Calculated properties

SiP, neutral antisite Si on the P sublattice (SiP) (site 3 of 3) in a sheet, 36-site supercell / DFT-PBEsol (remark: doubtful) / ionization energy: 5.45 eV
Hf2Sn2S3Se5 (space group Pm), neutral S vacancy (site 3 of 3), 24-atom cell / DFT-PBE / theoretical gap between filled and empty levels: 0.000 eV
MnP-type PtSi / r2SCAN+rVV10 (remark: doubtful: it includes the strain energy of another functional's geometry) / energy of formation: -0.69 eV/atom; vs experiment: formation enthalpy = -120 kJ/mol (298.15 K)
CdSnP₂ chalcopyrite / r2SCAN+D3(BJ) (remark: doubtful: it includes the strain energy of another functional's geometry) / energy of formation: -0.16 eV/atom; vs experiment: formation enthalpy = -89.8 kJ/mol
KLuS2 (space group R-3m), (11-20) surface, 4.0 Å film / PET-OMAD-S (machine-learned potential) / surface energy: 0.43 J/m2
LiSi2N3 (space group Cmc21), (110) surface, 13.7 Å film / HSE06@PBE / theoretical smallest direct gap: 5.278 eV
TaW₃S₈ (space group Pmm2, orthorhombic), neutral S vacancy (VS) (site 4 of 4), supercell size: 24 atoms, reference: pure elements / r2SCAN+D3(BJ) / defect formation energy: 3.15 eV
BaCuZnAs₂ (space group I4̄m2, tetragonal), Hf substitutional on Ba (HfBa), substitution level 1/5 / optB88-vdW (remark: doubtful: it includes the strain energy of another functional's geometry) / substitution energy: 1.77 eV
InSe (space group Pnnm, orthorhombic), (0 0 1) surface, 12.4-Å-thick slab / DFT-PBEsol / surface energy: 0.42 J/m2
NaSbTe2 (space group R-3m) / DFT (LDA) (remark: doubtful: it includes the strain energy of another functional's geometry) / energy of formation: -0.45 eV/atom
ZrO₂ (space group Pnma, orthorhombic), (0 1 0) surface, 6.0-Å-thick slab / DFT-PBEsol / mean distance to the nearest neighbour: 1.946 Å / distance between the film's outermost nuclei: 5.274 Å / shortest distance between two atoms: 1.942 Å
HfZrC2 (space group P4/mmm), (110) surface, 9.4 Å film / r2SCAN+SOC / work function: 3.97 eV
CuAuSn, (001) film, about 13 Å thick, with In for the outermost Sn / PW91 / density of states within about 0.2 eV of the Fermi level: 0.453 states/eV per atom
Pb₃Sn₂S₄Se (space group Cm, monoclinic), Bi substitutional on Sn (BiSn) (next to 3 S and 3 Se), substitution level 1/6 / PET-MAD-S 1.6 (machine-learned potential) / substitution energy: 0.41 eV
YSc₅N₆ (space group C2/m, monoclinic), neutral N vacancy (VN) (next to 5 Sc and 1 Y), supercell size: 36 atoms, reference: pure elements / DFT-r2SCAN / defect formation energy: 3.88 eV
TaWGe₂Si₂ (space group Amm2, orthorhombic), (0 1 0) surface, 7.0-Å-thick slab / DFT-PBE (remark: doubtful: it includes the strain energy of another functional's geometry) / surface energy: 1.91 J/m2
TiMo3S8 (space group P-6m2), Nb substituting for Mo (site 2 of 2), 16.7% Nb / r2SCAN+rVV10 / lattice constant a: 3.231 Å / lattice constant c: 24.57 Å / mean distance from the doped site to its 6 nearest neighbours: 2.450 Å / change in volume per atom: 1.053 %
ordered Ta₀.₅Nb₀.₅C (space group P4/mmm, tetragonal) / DFT-PBEsol (remark: without LO-TO splitting) / top optical phonon: 612 cm-1
ordered MgS₀.₅Se₀.₅ (space group P3m1, trigonal), (112̄0) surface, 4.1-Å-thick slab / DFT-PBEsol / ionization energy: 6.02 eV
BaZrO₃ (space group Cmmm, orthorhombic), neutral Ba vacancy (VBa), biaxially strained by +0.8% in the (110) plane, cell of 30 atoms / DFT-PBE (remark: doubtful: the moment doesn't fit the electron count, so bands are partly filled on this k-mesh) / net spin moment of the cell: 1.576 μB / largest spin moment on one atom: 0.133 μB
Mg₃CdZn₂O₆ (space group Pm, monoclinic), neutral antisite Cd on the Mg sublattice (CdMg) (site 1 of 3), 24-site supercell / PBE+D3(BJ) / theoretical widest gap near the Fermi level: 0.952 eV / theoretical gap between filled and empty levels: 0.952 eV
RuFe₂Ni (space group P4/mmm, tetragonal) / DFT-PBE / density of states within about 0.2 eV of the Fermi level: 1.616 states/eV per atom / mean Fermi velocity: 1.885 10⁵ m/s / spin polarisation near the Fermi level: -28.64 % / largest spin moment on one atom: 2.864 μB
BaSrTi₂O₆ (space group P4mm, tetragonal), Ni substitutional on Ti (NiTi) (site 1 of 2), substitution level 1/8 / DFT-PBEsol / lattice constant a: 3.919 Å / lattice constant c: 7.888 Å / mean distance from the doped site to its 6 nearest neighbours: 1.921 Å / change in volume per atom: -1.548 %
K₄ZnPAs (space group R3m, rhombohedral), neutral antisite P on the As sublattice (PAs), 28-site supercell / DFT-r2SCAN / mean outward shift of the defect site's first shell of neighbours: -0.071 Å / largest shift of a host atom: 0.071 Å
B₂NP (space group P3m1, trigonal) / DFT-PBE / volume: 8.8 Å³/atom
AgNiIn₄ (space group I422, tetragonal) / DFT-PBEsol / lattice constant a: 6.608 Å / lattice constant c: 5.437 Å / density: 8.754 g/cm³ / mean distance to the nearest neighbour: 2.791 Å / mean distance from Ni to its 10 nearest neighbours: 2.806 Å
stishovite (SiO₂) (space group P4₂/mnm, tetragonal), (1 1 0) surface, 11.9-Å-thick slab / MACE-MPA-0 (machine-learned potential) / surface energy: 0.96 J/m2; vs experiment: SiO2 (amorphous): mean surface energy = 0.27 J/m² (surface enthalpy)
ordered RuGe₀.₂₅Si₀.₇₅ (space group R3, rhombohedral), Ir substitutional on Ru (IrRu) (next to 1 Ge, 6 Ru and 6 Si), substitution level 1/16 / MACE-MPA-0 (machine-learned potential) / substitution energy: 0.00 eV
LaYAl₂O₆ (space group P4/mmm, tetragonal) / DFT-PBEsol / theoretical band gap: 3.09 eV
Se (space group Pbam, orthorhombic), I substitutional (ISe), I doping level: 3.12% / r2SCAN+D3(BJ) (remark: doubtful) / density of states within about 0.4 eV of the Fermi level: 0.409 states/eV per atom
CoCu (space group P3̄m1, trigonal), (101̄0) surface, 8.6-Å-thick slab / DFT-PBE / density of states within about 0.2 eV of the Fermi level: 0.684 states/eV per atom / spin polarisation near the Fermi level: -51.38 % / largest spin moment on one atom: 1.710 μB
InGaAlP₃ (space group Cm, monoclinic), (0 1 0) surface, 6.0-Å-thick slab / LAK / ionization energy: 5.81 eV